HSE06 hybrid DFT gives Ba4ZnN3F (space group I4mm) a calculated band gap of 0.96 eV.
HSE06 hybrid DFT gives wolframite-type ZnMoO$_4$ a calculated band gap of 3.55 eV. Experimentally, it has an optical gap of 3.17 eV (at an unstated temperature, by optical absorption, on a powder of microcrystals).
r2SCAN meta-GGA gives PuMgNi (space group Cmcm) a volume of 21.1 Å³/atom.
r2SCAN meta-GGA gives LiMgH$_3$ (space group R32) an energy of formation of -0.33 eV/atom.
r²SCAN+rVV10 gives PdPt$_3$S$_4$ (space group P4$_2$/m) a density of 10.02 g/cm³, an energy above competing phases of 6 meV/atom and a cohesive energy of 4.89 eV/atom.
r2SCAN meta-GGA predicts that HfO2: the (−111) surface of monoclinic HfO2 with 3 F and 3 H added, structure 9e646b has an energy from the start of -0.65 eV.
GGA-PBE predicts that a (211)-oriented surface of CuZnAs (space group F$\bar{4}$3m) (remark: perhaps lowered by a distortion) has a surface energy of 0.28 J/m2.
r2SCAN meta-GGA gives the (21-1) surface of Pd2CuAg7 (space group Pm) (remark: on the first side of (21−1), nearest to Cu and Pd) an energy of H2's fragments side by side in r2SCAN of -0.45 eV.
r²SCAN+rVV10 predicts that diamond-cubic Ge (space group Fd-3m) has a net moment of 0.00 μB/atom.
r²SCAN+rVV10, against HSE06's band edges gives the H interstitial ($\mathrm{H_{i}}$) in NaLaTe$_2$ (space group R$\bar{3}$m) a defect's donor level, below the conduction-band bottom of 1.12 eV, an interstitial hydrogen's acceptor level above the valence-band top of 0.89 eV and a defect's deepest level, from the nearer band edge of 0.89 eV.
r2SCAN meta-GGA gives Re$_2$ZnAl$_2$Si (space group P4mm) a volume of 13.9 Å³/atom.
r²SCAN+rVV10, averaged at 300 K gives CsInSiO$_4$ (space group Imm2) a mean hole mass of 4.13 mₑ.
GGA-PBE predicts that CsPt3 (space group P63/mmc) has a volume of 29.0 Å³/atom.
r²SCAN-D4 geometry with van der Waals radii predicts that Mn(pyrazine)2SnF6 at −0.4% strain has a free diameter at the neck of 4.02 Å.
VASP (PBEsol with hybrid band edges) gives Ge, doped with 10^16.7 cm⁻³ Ga, grown at 900 °C a log10 of the holes per cm³ of 16.69.
r²SCAN+rVV10 predicts that Na$_3$TaI$_2$F$_6$ (space group P$\bar{1}$) has a net moment of 0.00 μB/atom.